Calculations on Au$_4$PdY in #160 with r²SCAN-L yield a cell volume per atom of 19.4 Å³/atom. In experiments on unstrained Ba2O5Tl2 (Pnma), the volume is 18.17 Å³/atom (diffraction). Calculations on Ba$_2$O$_5$Tl$_2$ in #46 (ε$_{biax}$ = -1.2% in the (001) plane) with PET-MAD-S 1.6 (machine-learned potential) yield a cell volume per atom of 18.1 Å³/atom. Calculations on WPd2 in Immm with GGA-PBEsol yield a cell volume per atom of 14.6 Å³/atom. Calculations on Al$_2$Te$_5$ in #36 with rVV10 yield a cell volume per atom of 33.6 Å³/atom. Calculations on KNaCdSe2 in I-4m2 with SCAN+rVV10 yield a cell volume per atom of 27.4 Å³/atom. With mBEEF, we obtain for AlIrMgTi in #216 a cell volume per atom of 14.8 Å³/atom. Calculations on ε-indium monoselenide with r²SCAN+D3(BJ) yield a cell volume per atom of 29.6 Å³/atom. With r²SCAN+D3(BJ), we obtain for Se$_4$Sn$_2$Te$_2$Zr in #156 (ε$_{biax}$ = +1.5% in the (0001) plane) a cell volume per atom of 28.4 Å³/atom. With r²SCAN, we obtain for GaIn$_2$N$_4$Sc in #12 a cell volume per atom of 11.5 Å³/atom. With GGA-PBEsol, we obtain for ordered Ba$_{0.75}$Sr$_{0.25}$O in #221 a cell volume per atom of 19.8 Å³/atom. With AM05, we obtain for CaLaZnIn in F-43m a cell volume per atom of 27.0 Å³/atom. Calculations on Tl2CdSnTe4 in I-42m with SOGGA11 yield a cell volume per atom of 48.6 Å³/atom. In experiments on unstrained LiSO3F (C2/m), the volume is 13.50 Å³/atom (diffraction). Calculations on LiSO3F in C2/m (+0.75% biaxial strain in the (001) plane) with CHGNet 0.3.0+D3(BJ) (machine-learned potential) yield a cell volume per atom of 12.4 Å³/atom. Measurements on As2O3 (P21/c) find a volume of 15.30 Å³/atom (diffraction). With GGA-PBEsol, we obtain for As2O3 in P-421c a cell volume per atom of 16.1 Å³/atom. Calculations on AuHfInZn in #216 with PET-OMAD-S (machine-learned potential) yield a cell volume per atom of 18.2 Å³/atom. Calculations on Cd$_5$Rb in #191 with BEEF-vdW yield a cell volume per atom of 31.0 Å³/atom.